Computed values

formula	symmetry	system	method	remark	result	expt.
Al<sub>2</sub>TeSe<sub>4</sub>	No. 12	-	HSE06+D3	-	mean Al-site bond distance (CN = 4) 2.417 Å	-
BaAgAsO<sub>4</sub>	No. 112	-	r²SCAN	-	harmonic average of the effective mass of holes over crystal directions 2.154 m_0; median photon energy hν for optical transitions 9.516 eV	-
In<sub>6</sub>C<sub>3</sub>N<sub>2</sub>	No. 166	-	GGA-PBEsol	-	average volume per atom 16.4 Å^3/atom	-
Sc3InB2N6	Amm2	-	PET-MAD-S 1.6 (machine-learned potential)	without LO-TO splitting	highest-frequency Γ mode without LO–TO splitting 1260 cm-1	-
Mg<sub>2</sub>InSbO<sub>6</sub>	No. 146	uniaxially strained by -2% along [0001]	GGA-PBEsol	-	median photon energy hν for optical transitions 8.621 eV; total energy per atom referenced to zero strain 3.031 meV per atom; uniaxial stress (tension positive) -4.048 GPa	-
MnFe2Al	F-43m	-	r²SCAN	not the ground state	magnetic moment per atom 2.02 Bohr magnetons per atom	MnFe2Al (L21): saturation moment per atom = 0.395 μB (spontaneous magnetisation at 4.2 or 5 K)
HfZrFe<sub>4</sub>	No. 164	at the lattice parameters of HfTiFe<sub>4</sub>	SCAN+rVV10	-	magnetic moment per atom 1.18 Bohr magnetons per atom	-
C<sub>22</sub>H<sub>14</sub>N<sub>2</sub>O<sub>2</sub>S	No. 15	biaxial ε<sub>∥</sub> = +0.8%, (100) plane	rVV10	-	average volume per atom 10.4 Å^3/atom	unstrained C22H14N2O2S (C2/c): volume = 10.67 Å³/atom (293 K, diffraction)
MgGa2SSe3	P1	-	SCAN	-	calculated E<sub>g</sub>^dir 2.570 eV	-
CoPdPt<sub>6</sub>Ge<sub>4</sub>	No. 6	-	optPBE-vdW	-	N(E) within ~0.4 eV of E<sub>F</sub> 0.403 states/eV per atom	-
MnFe<sub>3</sub>Te<sub>4</sub>	No. 111	-	GGA-PBEsol	-	crystallographic density D<sub>x</sub> 6.706 g/cm3; average nearest-neighbor distance 2.527 Å; lattice parameter a 5.685 Å; length of lattice vector c 5.616 Å; mean Te-site bond distance (CN = 4) 2.541 Å	-
CaGa4O7	C2/c	+2.4% uniaxial strain along [100], other dimensions held	GGA-PBEsol	-	average electron effective mass 0.35 m_0	-
TiRhPtCu	Pmmm	at 6 GPa	HSE12s	-	N(E) within ~0.2 eV of E<sub>F</sub> 0.148 states/eV per atom	-
Zr3Co2Cu	P4/mmm	+1% biaxial strain in the (001) plane	vdW-DF3-opt1	-	calculated E<sub>g</sub> 0.00 eV	-
Zr<sub>4</sub>S<sub>2</sub>Se<sub>5</sub>Te	No. 156	biaxial ε<sub>∥</sub> = -0.75%, (0001) plane	MS-B86bl	-	calculated E<sub>g</sub> 0.00 eV	-
Y<sub>4</sub>BiSb<sub>3</sub>	No. 65	1 GPa	r²SCAN	-	distance from Sb to its farthest first-shell neighbor 3.104 Å; ΔV/V<sub>0</sub> -1.570 %	-
Ni<sub>2</sub>Sn<sub>3</sub>	No. 164	-	MACE-MPA-0 (machine-learned potential)	-	elastic constant C<sub>44</sub> 5.11 GPa; Poisson's ratio (Voigt–Reuss–Hill average) 0.443; isotropic aggregate V<sub>P</sub> 3.405 km s⁻¹; shear sound speed (polycrystalline) 1.094 km s⁻¹; θ<sub>D</sub> from elastic constants 137.9 K	-
HgInGa<sub>4</sub>Se<sub>8</sub>	No. 111	-	BLYP	doubtful: it relaxed to a cell whose proportions differ from the given one's by over 8%	enthalpy of formation -0.58 eV atom⁻¹	-
Sc<sub>2</sub>Cu<sub>2</sub>Al<sub>2</sub>InSn	No. 65	-	HSE	-	calculated E<sub>g</sub> 0.00 eV	-
Y4Al3GaO12	P-1	-	HSE	-	calculated E<sub>g</sub>^dir 7.378 eV	-
carbon dioxide-III	-	-	RPA@r2SCAN	-	enthalpy of formation -1.37 eV atom⁻¹	-
Sr<sub>4</sub>Sn<sub>3</sub>Si	No. 25	uniaxially strained by -3% along [001]	r²SCAN	-	N(E) within ~0.2 eV of E<sub>F</sub> 0.338 states/eV per atom; total energy per atom referenced to zero strain 6.848 meV per atom; uniaxial stress (tension positive) -2.167 GPa	-
helium	No. 225	-	rVV10	doubtful: two programs disagree under rVV10	average electron effective mass 1.49 m_0	-
Ga6S2OSe6	Imm2	-	GGA-PBEsol	-	average volume per atom 23.1 Å^3/atom	-
Cd2SO4	P2/c	-	LDA+U	-	harmonic average of the effective mass of holes over crystal directions 0.500 m_0	-
CoCu<sub>11</sub>	No. 12	-	r2SCAN+rVV10	-	N(E) within ~0.4 eV of E<sub>F</sub> 0.333 states/eV per atom; spin polarisation of the electronic states near the Fermi level -15.25 %; maximum site-projected spin moment 1.891 μB	-
In<sub>2</sub>Al<sub>2</sub>BP<sub>5</sub>	No. 8	biaxial ε<sub>∥</sub> = -2.4%, (010) plane	HSE	-	lattice parameter a 12.32 Å; unit-cell parameter b 3.881 Å; length of lattice vector c 9.279 Å; crystallographic density D<sub>x</sub> 3.811 g/cm3; average nearest-neighbor distance 2.228 Å; min. B–1NN distance 1.949 Å	-
Nb3WMo3	Fmm2	-0.75% uniaxial strain along [010]	MACE-MPA-0 (machine-learned potential)	-	average volume per atom 16.7 Å^3/atom	-
MnAc2O4	I4/mmm	-	GGA-PBEsol	-	shear sound speed (polycrystalline) 2.579 km s⁻¹; θ<sub>D</sub> from elastic constants 353.2 K	-
copper gallium oxide	No. 5	ordered, space group I-4	SevenNet-0 (machine-learned potential)	doubtful: a label or description may not fit the structure that was computed	E − E(I-42d ordering) -7.276 meV per atom	-
Zr<sub>4</sub>InGa	No. 12	-	r²SCAN	-	crystallographic density D<sub>x</sub> 7.091 g/cm3; average nearest-neighbor distance 2.982 Å; lattice parameter a 10.60 Å; unit-cell parameter b 3.294 Å; length of lattice vector c 7.943 Å; angle between the a and c axes of the conventional cell 111.9 deg	-
FeCo3Pt	P21/m	at 4 GPa	HSE	-	magnetic moment per atom 1.91 Bohr magnetons per atom	-